ScPb2TaO6 (Amm2)
functional: PET-OMAD-S (machine-learned potential)
remark: without LO-TO splitting
highest phonon wavenumber at q = 0 (without LO–TO splitting): 727 1/cm
experimental value: ScPb2TaO6 (Fm-3m): highest zone-centre phonon = 823 cm⁻¹ (single crystal, Raman scattering)

Fe3Zn (Pm-3m)
functional: HISS
mean atomic volume: 13.0 Å^3/atom

Nb6Cr (C2/m)
functional: HSE
mean atomic volume: 17.0 Å^3/atom

AlSb (F-43m), +1.5% biaxial strain in the (110) plane, other dimensions held
functional: PET-OMAD-S (machine-learned potential)
energy relative to the unstrained structure: 4.925 meV per atom
average in-plane stress (tensile positive): 1.808 GPa

MgCd2WO6 (R3)
functional: DFT-LDA
theoretical band-gap energy: 2.38 eV

W2O2I3Br5 (P1)
functional: r²SCAN+rVV10
density: 5.776 g/cc
mean NN distance: 2.292 Å
unit cell dimension a: 6.896 Å
lattice parameter b: 6.955 Å
lattice parameter c: 7.638 Å
mean nearest-neighbour distance of Br: 2.469 Å

Zr2CN (P4mm)
functional: SevenNet-l3i5 (machine-learned potential)
heat of formation: -1.33 eV/atom

Sr5EuMg2Ag4 (I4/mmm)
functional: HSE
heat of formation: -0.16 eV/atom

GaSeCl (P21/m)
functional: PBEsol+D3(BJ)
softest optical mode frequency at q = 0 (negative if unstable): 64.12 1/cm

CdHgZn2Se4 (P-42m), on the lattice of CdHgZn2S4
functional: evGW0@r²SCAN
theoretical minimum direct energy gap: 1.720 eV

Mg2CoZn2Hg (C2/m)
functional: r²SCAN+rVV10
mean atomic volume: 16.1 Å^3/atom

Ga5Al3N7Sb (P3m1)
functional: r²SCAN
heat of formation: -0.76 eV/atom

Li2RuIn (F-43m)
functional: r²SCAN
average DOS within approximately ±0.2 eV of the Fermi level: 0.498 states/eV per atom
mean Fermi velocity ⟨v_F⟩: 4.580 10⁵ m/s
free-carrier plasma energy averaged over all directions: 4.661 eV
direction-averaged resistivity scaling figure of merit (ρ_0λ): 12.09 10⁻¹⁶ Ω m²

CoSiN2 (P63/mmc)
functional: GGA-PBEsol
remark: without LO-TO splitting
highest phonon wavenumber at q = 0 (without LO–TO splitting): 863 1/cm

SrCa2Au (P4mm)
functional: HSE
average DOS within approximately ±0.2 eV of the Fermi level: 0.703 states/eV per atom
mean Fermi velocity ⟨v_F⟩: 4.332 10⁵ m/s

GeSi5C5Sn (P3m1)
functional: GFN1-xTB (tight binding)
mean atomic volume: 13.0 Å^3/atom